Computed values

Calculations on MnNa3H6 [#148] ((11-20) biaxial strain, ε = -1.2%) with HSEsol yield a frequency of the lowest Γ-point optical mode (negative values denote imaginary frequencies) of 107.5 1/cm.
Calculations on VReB2 [#38] with DFT (r2SCAN) yield a V/N of 9.4 Å³/atom.
Calculations on rubidium hexachlorozirconate [#148] ((11-20) biaxial strain, ε = +2.4%) with HSEsol yield a theoretical smallest direct gap of 4.774 eV.
With BLYP, we obtain for Al5As4Sb [I-4] (+1.6% uniaxial strain along [001], other dimensions held) a theoretical smallest direct gap of 1.887 eV.
With HSE03, we obtain for Ni2PdMn [#12] (remark: doubtful: it relaxed to a cell whose proportions differ from the given one's by over 8%) a V/N of 13.4 Å³/atom.
With HSE06+D3, we obtain for Zr3S2Se4 [R3] (at 0.5 GPa) a V/N of 24.5 Å³/atom.
With WC, we obtain for RhSi2 [#140] a density of states within about 0.4 eV of the Fermi energy of 0.320 states/eV per atom.
With DFT-PBEsol, we obtain for InPdZr [#194] (remark: without LO-TO splitting) a highest optical phonon frequency at Γ of 237 1/cm.
With DFT-PBEsol, we obtain for CdLuAsS [R3m] (remark: doubtful) a mean high-frequency relative permittivity of 7.064 and a direction-averaged n(0) of 2.658.
Calculations on AlPd2Zr2Sb [#122] with hybrid DFT (HSE06) yield a theoretical smallest direct gap of 0.829 eV.
With DFT-PBEsol, we obtain for Sr4As2N [#139] (remark: doubtful: the average over energy may be far from the value at the Fermi level itself, and can even change the other way) a density of states within about 0.2 eV of the Fermi energy of 0.699 states/eV per atom.
With MS-B86bl, we obtain for TiMoHfC3 [P3m1] a ΔH_f of -0.07 eV/atom.
Calculations on ordered Sn0.125Ge0.125Si0.75 [#25] with hybrid DFT (HSE06) yield a maximum distance from Ge to its first-shell neighbors of 2.415 Å.
With DFT-PBEsol, we obtain for Bi2BaS4 [#63] (remark: doubtful) a mean high-frequency relative permittivity of 11.47 and a direction-averaged n(0) of 3.387.
With mBJ, we obtain for BaLi4As2 [#166] a theoretical smallest direct gap of 1.846 eV.
Measurements on SiC (F-43m) find a volume of 10.35 Å³/atom (diffraction). With PET-MAD-S 1.6 (machine-learned potential), we obtain for 3C-silicon carbide [#216] a V/N of 10.3 Å³/atom.